Task: estimate the optB86b-vdW result for Hf$_3$Si$_2$ (space group P4/mbm, tetragonal).
Answer: calculated bandgap 0.00 eV

Task: estimate the rVV10 result for Mn$_4$Pd$_3$Ni (space group I4/mmm, tetragonal).
Answer: bulk elastic modulus 135 GPa

Task: estimate the PET-MAD-S 1.6 (machine-learned potential) result for Na$_2$TiF$_6$ (sodium hexafluorotitanate) (space group P$\bar{3}$1m, trigonal).
Answer: lowest optical phonon frequency at Γ (imaginary shown as negative) 19.85 cm-1

Q: What does MACE-MPA-0 (machine-learned potential) give for KNaSrCaBr$_6$ (space group R3, rhombohedral)?
A: The formation enthalpy is -2.07 eV/atom.

Task: estimate the AM05 result for CaCoF$_5$ (space group C2/m, monoclinic).
Answer: total magnetic moment per atom 0.00 μB/atom

Task: estimate the PET-MAD-S 1.6 (machine-learned potential) result for Cr$_5$B$_3$ (space group I4/mcm, tetragonal) ((001) in-plane biaxial strain of +1.5%, no out-of-plane cell relaxation).
Answer: E$_{strain}$ 7.205 meV per atom and average in-plane stress (tensile positive) 8.274 GPa

Q: What does DFT-r2SCAN give for Cd$_2$Zn$_3$S$_3$Te$_2$ (space group R3m, rhombohedral) (at the lattice parameters of Mg$_2$Zn$_3$S$_3$Te$_2$)?
A: The calculated direct gap E$_g$,dir is 0.908 eV.

Q: What does PET-OMat-S (machine-learned potential) give for Ti$_3$NbC$_2$N$_2$ (space group R3m, rhombohedral) (under uniaxial strain of -3% in the [11$\bar{2}$0] direction)?
A: The V/N is 10.1 Å3/atom.

Task: estimate the DFT-PBEsol result for Sr$_2$Co$_4$CuSb$_3$ (space group P$\bar{4}$m2, tetragonal).
Answer: total magnetic moment per atom 0.05 μB/atom

Q: What does r2SCAN+D3(BJ) give for C$_{17}$H$_{22}$O$_5$S (space group P1, triclinic) (P = 6 GPa) (remark: doubtful: the cell isn't fully relaxed)?
A: The harmonic mean of the directional hole effective masses is 2.615 m_0.

Task: estimate the N12 result for PbGe$_3$Si$_{14}$C$_2$ (space group Pm, monoclinic) (biaxial ε$_∥$ = -1%, (100) plane).
Answer: calculated bandgap 0.00 eV

Task: estimate the r2SCAN+SOC result for intermetallic CeFe₂Zn₃ (space group P6/mmm) (remark: doubtful).
Answer: total magnetic moment per atom 0.00 μB/atom

Q: What does vdW-DF-C09 give for 1T-phase tungsten diselenide?
A: The mean density of states in a window of roughly ±0.2 eV centred on E$_F$ is 0.395 states/eV per atom and the Fermi velocity averaged over the Fermi surface is 4.145 10⁵ m/s.

Task: estimate the DFT-PBEsol result for CdPb$_3$Zn$_4$Se$_8$ (space group P3m1, trigonal).
Answer: formation enthalpy -0.47 eV/atom

Task: estimate the DFT-r2SCAN result for Ga$_2$Al$_4$P$_5$As (space group Cm, monoclinic) (biaxial ε$_∥$ = +1%, (001) plane).
Answer: calculated direct gap E$_g$,dir 2.009 eV

Q: What does DFT-PBEsol give for TiSiO$_4$ (titanium orthosilicate) (space group Pmmm, orthorhombic) (biaxial ε$_∥$ = -1%, (001) plane)?
A: The a-axis lattice constant is 2.769 Å, the cell parameter along the b axis is 6.198 Å, the cell length c is 6.312 Å, the D$_{calc}$ is 4.290 g cm⁻³, the nearest-neighbor distance averaged over all atoms is 1.824 Å and the minimum first-shell coordination distance d$_{min}$ of Ti is 1.868 Å.

Task: estimate the DFT-r2SCAN result for EuAg$_2$GeSi (space group I4mm, tetragonal).
Answer: V/N 20.0 Å3/atom

Q: What does DFT-HSE06 give for BaSbAs$_2$ (space group C2/m, monoclinic) ([010]–[100] shear strain: +6.75%)?
A: The mean density of states in a window of roughly ±0.2 eV centred on E$_F$ is 0.021 states/eV per atom.

Q: What does vdW-DF3-opt1 give for A15 V$_3$Ge (under uniaxial strain of +1% in the [110] direction)?
A: The V/N is 13.1 Å3/atom.
In the lab, unstrained V3Ge (Pm-3n) shows a volume of 13.65 Å³/atom (diffraction).

Q: What does DFT-r2SCAN give for VAu3 (space group Pm-3m)?
A: The V/N is 17.1 Å3/atom.

Q: What does PET-MAD-S 1.6+D3(BJ) (machine-learned potential) give for PbHg$_2$ZnTe$_4$ (space group P$\bar{4}$m2, tetragonal) (remark: without LO-TO splitting)?
A: The maximum zone-center phonon frequency (no LO-TO splitting) is 174 cm-1.

Q: What does DFT-PBEsol give for MgNa$_2$SnS$_4$ (space group I$\bar{4}$, tetragonal) (at the lattice parameters of MgNa$_2$SnSe$_4$)?
A: The θ$_D$ from the mean sound velocity is 223.1 K.

Task: estimate the SevenNet-0 (machine-learned potential) result for Cu$_2$InBO$_4$ (space group I$\bar{4}$, tetragonal).
Answer: formation enthalpy -1.24 eV/atom

Q: What does DFT-HSE06 give for Fe8Pt6CoPd (space group P-1) (at 5 GPa)?
A: The calculated bandgap is 0.00 eV.